Cl4S3SeY4 (Fmm2)
functional: rVV10
shear modulus (Hill average): 16.29 GPa
Young's modulus (Hill average): 41.70 GPa
highest zone-centre vibration of the computed cell: 318.0 cm⁻¹
energy of mixing from YSCl and YSeCl in the Pmmn structure: 3.769 meV/atom
Poisson's ratio (Hill average): 0.280

CrRu2V (P4/mmm)
functional: r²SCAN
remark: doubtful: the cell and its end members may not have kept one structure
energy of mixing from VRu and CrRu in the Pm-3m structure: -64.24 meV/atom

ordered Zn0.5Cd1.5As2O7 (C2)
functional: GGA-PBEsol
transverse speed of sound in a polycrystal: 2.420 km/s
elastic Debye temperature: 343.6 K

ordered Ga0.25Al0.75Sb0.75As0.25 (Pmm2), biaxial ε∥ = +0.75%, (100) plane
functional: HSE
calculated band gap: 1.17 eV

Al4As5Sc (I-4)
functional: GGA-PBEsol
remark: without LO-TO splitting
highest zone-center phonon: 337 cm⁻¹

Al2CuTi (P4/mmm), in the unit cell of ScCuAl2
functional: GGA-PBEsol
remark: without LO-TO splitting
highest zone-center phonon: 323 cm⁻¹

NNb (P-62m)
functional: HSE
highest zone-centre vibration of the computed cell: 683.3 cm⁻¹

ordered Cd0.5Zn0.5S0.25Te0.25Se0.5 (Amm2)
functional: PET-MAD-S 1.6 (machine-learned potential)
shear modulus (Hill average): 20.50 GPa
Young's modulus (Hill average): 54.36 GPa
highest zone-centre vibration of the computed cell: 264.0 cm⁻¹
energy of mixing from Cd2Zn2STe3 and Cd2Zn2SSe3 in the Amm2 structure: 15.23 meV/atom
Poisson's ratio (Hill average): 0.326
longitudinal speed of sound in a polycrystal: 3.862 km/s

Al3Au2Sr (P6/mmm)
functional: SevenNet-l3i5 (machine-learned potential)
formation energy: -0.54 eV per atom

CdPb3S5Sn (R3m), under uniaxial strain of +1% in the [0001] direction, other dimensions fixed
functional: PET-OMat-S (machine-learned potential)
lowest optical phonon at the zone centre (negative if imaginary): 16.17 cm⁻¹

ordered Cs0.25Rb0.25K0.5O (C2)
functional: SCAN+rVV10
formation energy: -1.25 eV per atom

AgFeO2 (I-42d)
functional: LDA
calculated band gap: 0.29 eV
measured: AgFeO2 (3-layer polytype, R-3m): optical gap = 1.82 eV (powder, diffuse reflectance)

LaNbO4 (P2/c)
functional: GGA-PBEsol
calculated smallest direct gap: 3.571 eV
measured: LaNbO4 (C2/c): optical gap = 4.35 eV (from a fit that allows for excitons, at an unstated temperature, by diffuse reflectance, on a powder)

ordered Sn0.125Si0.875 (Pmm2)
functional: B1WC
calculated smallest direct gap: 1.107 eV

Ti6PtSn (Pm-3)
functional: WC
density of states within about 0.2 eV of the Fermi level: 1.137 states/eV per atom

As4In2MgSn (I-42m), external pressure of 2 GPa
functional: LDA
lowest optical phonon at the zone centre (negative if imaginary): 47.96 cm⁻¹

GeSi2C2Sn (P3m1), +1.8% shear strain between [1-100] and [11-20]
functional: r²SCAN
electron-phonon coupling constant λ: 0.280
electrons' mean free path at 300 K: 9.970 nm

GeMnSr (P4/nmm), under uniaxial strain of +2% in the [001] direction, other dimensions fixed
functional: WC
density of states within about 0.2 eV of the Fermi level: 0.672 states/eV per atom
spin polarisation near the Fermi level: -29.39 %
largest spin moment on one atom: 2.223 μB
measured: unstrained GeMnSr (P4/nmm): ordered moment = 3.29 μB (powder, for Mn, neutron diffraction)

In6O12W (R-3), uniaxial strain ∥ [0001]: -1.2%
functional: GGA-PBEsol
lowest optical phonon at the zone centre (negative if imaginary): 87.01 cm⁻¹
mean electronic relative permittivity: 5.445
long-wavelength refractive index (mean over directions): 2.333
birefringence (extraordinary less ordinary index): -0.074

ordered Cd0.4Hg0.6Te (R3m), biaxial ε∥ = -1%, (0001) plane
functional: Stillinger-Weber (force field)
lowest optical phonon at the zone centre (negative if imaginary): 23.57 cm⁻¹

AlB2-type BaGa2 (P6/mmm)
functional: HSE
density of states within about 0.2 eV of the Fermi level: 0.469 states/eV per atom
mean Fermi velocity: 4.028 10⁵ m/s

ordered Sc0.5Ga0.5N (R-3m)
functional: PET-OMAD-S (machine-learned potential)
formation energy: -1.12 eV per atom

Cs2PtF4Cl2 (I4/mmm)
functional: PET-MAD-S 1.6+D3(BJ) (machine-learned potential)
elastic constant C44: 7.54 GPa
Poisson's ratio (Hill average): 0.265
longitudinal speed of sound in a polycrystal: 2.573 km/s
transverse speed of sound in a polycrystal: 1.455 km/s
elastic Debye temperature: 171.6 K

Au2CuSbS4 (I-42m), on the lattice of Ag2CuSbS4
functional: r²SCAN
remark: without LO-TO splitting
highest zone-center phonon: 277 cm⁻¹